DFT results

| crystal | symmetry | case | method | remark | theoretical band gap [eV] | lab value |
|---|---|---|---|---|---|---|
| monoclinic Au1 V5 | P2/m | - | GGA-PBEsol | doubtful: it relaxed to a cell whose proportions differ from the given one's by over 8% | 0.0 | - |
| (010) orthorhombic Ga1 Ge2 Ir1 surface | Cmcm | 12.8 Å film | HSE | - | 0.0 | - |
| monoclinic Se8 Sn1 Ti2 Zr1 | C2/m | - | HSE12s | - | 0.0 | - |
| monoclinic SrN (strontium mononitride) | C2/m | (001)-oriented surface, 6.6 Å film | HISS | doubtful | 0.3 | - |
| (010) orthorhombic ordered Cd0.5Zn0.5O surface | Pna21 | 6.9 Å film | HLE16 | - | 2.5 | - |
| (010) monoclinic Ag1 Ca1 La1 Te3 surface | P21/m | 8.7 Å film | HLE16 | doubtful | 0.4 | - |
| Sr2PtZn | P21/m | (100) surface, 11.5 Å film | HSE | - | 0.0 | - |
| monoclinic B1 Cu2 Ga1 S4 | C2 | - | r²SCAN | - | 2.2 | - |
| hexagonal Ni2Si (dinickel silicide) | P-62m | (10-10)-oriented surface, 22.1 Å film | HSE | - | 0.0 | bulk Ni2Si (Pnma): band gap = 0 eV (metallic, no gap) |
| rhombohedral Co1 Fe1 Mn2 | R3m | - | PBEsol+DMFT | - | 0.0 | - |
| (100) orthorhombic silver indium selenide surface | - | 11.0 Å film | r²SCAN | - | 1.1 | bulk AgInSe2 (I-42d): band gap = 1.2 eV (polycrystal, 295 K, optical transmittance) |
| orthorhombic Au2 Cu1 Te4 Zr1 | Fmm2 | - | r²SCAN | - | 0.0 | - |
| Co3 Nb1 | - | (0001)-cut slab, about 14 Å thick, with Ir for the outermost Co | HSE | - | 0.0 | - |
| tetragonal Au2 Zr1 | I4/mmm | - | HSE | - | 0.0 | - |
| rhombohedral Au1 Ba2 N1 | R-3m | - | HSE12s+SOC | - | 1.1 | - |
| (11-20) trigonal C2 Hf1 Sc3 Sn2 surface | P3m1 | 5.0 Å film | optB88-vdW | - | 0.0 | - |